In experiments on Cu2InGaSe2S2 (alloy, I-42d), the band gap is 1.56 eV (nanostructure, 295 K, optical absorption). Cu2InGaSe2S2 in Fmm2 (-1.5% uniaxial strain along [010]) was studied in HSE, where its calculated smallest direct gap equals 1.151 eV.
Within TASK, AlPS4 in I-4 (-2% biaxial strain in the (001) plane) is found to have a calculated smallest direct gap of 3.690 eV.
orthorhombic Sc$_{3}$AlN$_{4}$ in Cmmm, No. 65 was studied in r2SCAN+rVV10, where its calculated smallest direct gap equals 0.637 eV.
Within GW (G0W0@r2SCAN), rhombohedral Cd$_{5}$SSe$_{4}$ in R3m, No. 160 is found to have a calculated smallest direct gap of 1.449 eV.
Mg3ZnS3Se in P3m1 was studied in r²SCAN, where its calculated smallest direct gap equals 2.803 eV.
hexagonal Na$_{3}$Sr$_{3}$AsSb$_{2}$ in P$\bar{6}$2m, No. 189 was studied in HSE, where its calculated smallest direct gap equals 1.607 eV.
K3TaTe4 in I-43m was studied in r2SCAN0, where its calculated smallest direct gap equals 2.787 eV.
Within HSE, Y2C3N6 in C2/m is found to have a calculated smallest direct gap of 3.797 eV.
cubic Ba$_{2}$InPO$_{6}$ in Fm$\bar{3}$m, No. 225 (biaxial ε$_{∥}$ = +2.25%, (001) plane) was studied in HSE, where its calculated smallest direct gap equals 1.995 eV, its energy relative to the unstrained cell equals 10.02 meV/atom and its mean in-plane stress, positive in tension equals 5.566 GPa.
CsIF in I4/mmm (on the lattice of CsBrF) was studied in HSE, where its calculated smallest direct gap equals 3.519 eV.
trigonal MgCd$_{3}$S$_{4}$ in P3m1, No. 156 (uniaxially strained by +3% along [0001]) was studied in HSEsol, where its calculated smallest direct gap equals 2.344 eV, its energy relative to the unstrained cell equals 4.714 meV/atom and its uniaxial stress, positive in tension equals 2.160 GPa.
Within DD-RSH-CAM, monoclinic Cs$_{5}$K$_{3}$S$_{2}$Se$_{2}$ in Cm, No. 8 (uniaxially strained by -2.4% along [100]) is found to have a calculated smallest direct gap of 4.093 eV.
Within rVV10, BiAs3S2Te4 in R3m (on the lattice of BiSb3S2Te4) (remark: doubtful: the gap is so narrow that the bands may be crossed or inverted) is found to have a calculated smallest direct gap of 0.188 eV.
Within HSE06+D3, GaSF in R3m is found to have a calculated smallest direct gap of 4.595 eV.
Within GGA-PBEsol, tetragonal Mg$_{2}$CdZnO$_{4}$ in P$\bar{4}$m2, No. 115 (uniaxially strained by +0.5% along [001]) is found to have a calculated smallest direct gap of 1.305 eV.
Within PBEsol+D3(BJ)+SOC, RbLiSnCl6 in P312 (-1.6% biaxial strain in the (0001) plane) is found to have a calculated smallest direct gap of 3.070 eV.
orthorhombic Cs$_{3}$AgO$_{2}$ in Ibam, No. 72 was studied in HISS+SOC, where its calculated smallest direct gap equals 3.304 eV.
tetragonal K$_{2}$TeBr$_{4}$ in I4/mmm, No. 139 (lattice fixed to that of K$_{2}$TeI$_{4}$) was studied in BEEF-vdW, where its calculated smallest direct gap equals 1.736 eV.
Experimentally, MgO2 (Pa-3) has an optical gap of 4.41 eV (nanostructure, UV-Vis absorption). cubic MgO$_{2}$ in Pa$\bar{3}$, No. 205 (uniaxially strained by -3% along [001]) was studied in WC, where its calculated smallest direct gap equals 3.796 eV.
trigonal CdMg$_{7}$S$_{5}$Se$_{3}$ in P3m1, No. 156 was studied in GGA-PBEsol, where its calculated smallest direct gap equals 2.213 eV.
Within HSE, orthorhombic SiGe in Pmma, No. 51 is found to have a calculated smallest direct gap of 1.193 eV.
Within DD-r2SCANH, Ra4SrO5 in I4/m (on the lattice of Ba4SrO5) is found to have a calculated smallest direct gap of 4.097 eV.
Measurements on GaAl2N3 (alloy, P63mc) find a band gap of 4.87 eV (film, optical transmittance and reflectance). trigonal GaAl$_{2}$N$_{3}$ in P$\bar{3}$m1, No. 164 was studied in DD-r2SCANH, where its calculated smallest direct gap equals 6.125 eV.
Cs2Al2As2S in C2/m (at 8 GPa) was studied in GGA-PBEsol, where its calculated smallest direct gap equals 1.532 eV.
BeS in P42/mnm was studied in LDA (VWN), where its calculated smallest direct gap equals 3.741 eV.
rhombohedral Mg$_{3}$ZnO$_{4}$ in R$\bar{3}$m, No. 166 was studied in DFT-LDA, where its calculated smallest direct gap equals 3.627 eV.
Within HSE, monoclinic Li$_{2}$CdSnSeSTe$_{2}$ in Cm, No. 8 is found to have a calculated smallest direct gap of 1.442 eV.
tetragonal RbKSe in P4/nmm, No. 129 was studied in CAM-B3LYP, where its calculated smallest direct gap equals 5.342 eV.
AgAsSnS4 in Imma was studied in HSE, where its calculated smallest direct gap equals 1.420 eV.
ZnAl2Te4 in P-42m was studied in B3LYP, where its calculated smallest direct gap equals 2.703 eV.
Within HSE, tetragonal GaAlPSb in P$\bar{4}$m2, No. 115 (external pressure of 6 GPa) is found to have a calculated smallest direct gap of 1.034 eV.
orthorhombic BeCdSeTe in Pmm2, No. 25 (uniaxially strained by +0.5% along [001]) was studied in GGA-PBEsol, where its calculated smallest direct gap equals 0.938 eV.